Computed values

* C2Cl4N3P in Cmcm, +1.5% biaxial strain in the (010) plane: LDA elastic strain energy 0.645 meV per atom, average in-plane stress (tensile positive) 0.357 GPa
* Sr6Pt2Au in #162, (0001)-plane biaxial strain: -1.2%: GGA-PBEsol (remark: doubtful: the k-mesh, or the interpolation on it, may be too coarse) electronic density of states near the Fermi level (within about 0.2 eV) 0.496 states/eV per atom
* LiAgAlInS4 in #82: AM05 electron band mass 0.28 m0
* Ru4NiAl5 in #12, in the unit cell of Ru4NiSi5: N12 calculated band gap 0.00 eV
* V3Cr2C2N3 in #160: PBEsol+DMFT highest long-lived on-site d-electron moment in the paramagnetic (PM) phase 2.366 μB, maximum instantaneous local moment of a d shell 2.744 μB
* SrWF6 in #12: PET-MAD-S 1.6 (machine-learned potential) (remark: doubtful: it relaxed to a cell whose proportions differ from the given one's by over 8%) formation enthalpy -3.13 eV/atom
* Ag4AlGa3Te8 in #5: GGA-PBEsol harmonic mean of the directional hole effective masses 0.117 m0
* PbHg2SeTe2 in #8: GLLB-SC electron band mass 0.20 m0
* CsKNaSb in P-3m1: r²SCAN elastic-constant Debye temperature TD 158.4 K
* ZnGa2S2TeSe in #1, +1.6% axial strain in the [001] direction: SCAN+rVV10 calculated lowest direct band-gap energy E_dir 1.863 eV
* luzonite Cu3AsS4, 1.5 GPa: GGA-PBEsol volume per atom 17.5 Å^3/atom [experiment: Cu3AsS4 (Pmn21) at ambient pressure: volume 18.37 Å³/atom (diffraction)]
* Sn3As4 in #215, 1 GPa: PBEsol+D3 harmonic mean of the directional hole effective masses 0.324 m0
* LaGa2Sb in #123: HSE (remark: doubtful: it includes the strain energy of another functional's geometry) formation enthalpy -0.64 eV/atom
* Zr3Pt4Sb2As2 in #121: GGA-PBEsol electron band mass 0.27 m0
* LiNbO3-type ZnGeO3 in #161: PBEsol+SOC harmonic mean of the directional hole effective masses 2.383 m0
* MnPt2Al in #65, (010)-plane biaxial strain: +2%: rVV10 (remark: not the ground state) calculated band gap 0.00 eV
* Se in C2/m: LDA (remark: doubtful) electronic density of states near the Fermi level (within about 0.2 eV) 0.140 states/eV per atom
* C6H4F4I2N2 in #2: HSE06+D3 (remark: doubtful) harmonic mean of the directional hole effective masses 1.356 m0
* Al3BNP3 in #8, (010)-plane biaxial strain: -2%: r²SCAN volume per atom 15.2 Å^3/atom
* KLiMg3O4 in #8: MACE-MPA-0+D3(BJ) (machine-learned potential) lowest ω_opt(Γ) (< 0 if imaginary) 88.61 cm⁻¹
* Sr2LuIn3O8 in #166: MACE-MPA-0 (machine-learned potential) Hill-averaged shear modulus GH 32.76 GPa, E_Hill 89.68 GPa, stiffness matrix element C11 172.0 GPa, stiffness matrix element C12 91.06 GPa, stiffness matrix element C13 78.66 GPa, stiffness matrix element C33 183.5 GPa
* Cd7HgS7Se in #160: SevenNet-l3i5 (machine-learned potential) stiffness matrix element C44 13.46 GPa, Poisson's ratio (Voigt–Reuss–Hill average) 0.366, vL (polycrystal) 3.805 km/s, transverse wave speed cT in a polycrystalline solid 1.750 km/s, elastic-constant Debye temperature TD 196.2 K
* Zr4S5Te3 in Pm: vdW-DF-C09 electronic density of states near the Fermi level (within about 0.4 eV) 0.194 states/eV per atom
* Nb7Co6 mu phase: r²SCAN calculated band gap 0.00 eV
* TaNbAu6Zn4 in #123: r²SCAN unit-cell edge length a 2.960 Å, c lattice constant 44.55 Å, ρ_calc 14.62 g/cc, mean nearest-neighbour distance 2.775 Å, shortest Au nearest-neighbour distance 2.749 Å, distance from Au to its farthest first-shell neighbor 2.960 Å
* MgScIr4 in F-43m: AM05+U volume per atom 16.2 Å^3/atom
* CdHg2Zn2Se5 in #160: HSE calculated lowest direct band-gap energy E_dir 0.682 eV
* Ru3AgCu4 in #8: r²SCAN average Ru-site bond length (12 nearest neighbors) 2.649 Å
* Si3CoPt4 in C2/m: PET-OMat-S (machine-learned potential) (remark: without LO-TO splitting) highest-frequency Γ mode without LO–TO splitting 449 cm⁻¹
* InPS in C2/m: rev-vdW-DF2 (remark: without LO-TO splitting) highest-frequency Γ mode without LO–TO splitting 409 cm⁻¹
* BaPt2As in #122: OFR2 volume per atom 27.1 Å^3/atom
* Cd2Cu2PAs in #187: HSE calculated band gap 0.00 eV